Simulation summary

| compound | symmetry | system | functional | remark | result | lab value |
|---|---|---|---|---|---|---|
| AuSi<sub>4</sub>Sb<sub>2</sub> | C2/m | biaxially strained by -1% in the (001) plane | DFT-PBEsol | - | volume 21 Å³ per atom | - |
| Zr6MnNi | I4/mmm | - | MACE-MPA-0 (machine-learned potential) | - | volume 20 Å³ per atom | - |
| TiTa<sub>2</sub>Mo | P4<sub>2</sub>/mmc | - | DFT-PBEsol | - | formation energy -0.1 eV per atom | - |
| TcAgF<sub>6</sub> | R-3 | - | OFR2 | doubtful: it includes the strain energy of another functional's geometry | formation energy -1.8 eV per atom | - |
| MgAl<sub>2</sub>Se<sub>2</sub>S<sub>2</sub> | C2 | - | DD-r2SCANH | - | theoretical smallest direct gap 4.378 eV | - |
| Hf2TaPtSi4 | Pmm2 | - | MACE-MPA-0 (machine-learned potential) | doubtful: it relaxed to a cell whose proportions differ from the given one's by over 8% | formation energy -0.4 eV per atom | - |
| Pd<sub>4</sub>CuIn<sub>5</sub> | P3m1 | biaxially strained by -2% in the (0001) plane | PET-MAD-S 1.6 (machine-learned potential) | - | energy relative to the unstrained cell 3.456 meV/atom; mean in-plane stress, positive in tension -1.583 GPa | - |
| VWB<sub>4</sub> | Pmma | - | HSE12s | - | volume 8 Å³ per atom | - |
| ordered Mg<sub>0.2</sub>Hg<sub>0.4</sub>Cd<sub>0.4</sub>Te | R3m | - | DFT-PBEsol | - | volume 34 Å³ per atom | - |
| YRh2P2 | P4/nmm | +2% uniaxial strain along [001] | DFT-r2SCAN | - | lattice constant a 4.069 Å; lattice constant c 9.644 Å; density 7.418 g/cm³; mean distance to the nearest neighbour 2.504 Å; shortest distance from P to its first shell of neighbours 2.319 Å; longest distance from P to its first shell of neighbours 2.444 Å | - |
| NiAg5In4 | C2/m | +1.2% biaxial strain in the (001) plane | PET-OMat-S (machine-learned potential) | - | energy relative to the unstrained cell 1.484 meV/atom; mean in-plane stress, positive in tension 0.933 GPa | - |
| Hg<sub>3</sub>S<sub>2</sub>Te | Cc | chemically ordered, P1 | DFT-HSE06 | doubtful: it includes the strain energy of another functional's geometry | energy relative to the Imm2 order -0.759 meV/atom | - |
| indium monoselenide (InSe) | P6<sub>3</sub>/mmc | initial structure: wurtzite | r2SCAN+SOC | doubtful: it includes the strain energy of another functional's geometry | formation energy -0.4 eV per atom | InSe (R3m): formation enthalpy -118 kJ/mol (at 298 K) |
| La<sub>2</sub>FeAlO<sub>6</sub> | C2/m | - | DFT-r2SCAN | doubtful | mean electron effective mass 2.37 electron masses | - |
| TaFe<sub>4</sub>Zn | F-43m | - | DFT (LDA) | - | volume 12 Å³ per atom | - |
| HfCuGa<sub>2</sub> | Cmcm | external pressure of 8 GPa | PET-MAD-S 1.6 (machine-learned potential) | - | volume 15 Å³ per atom | - |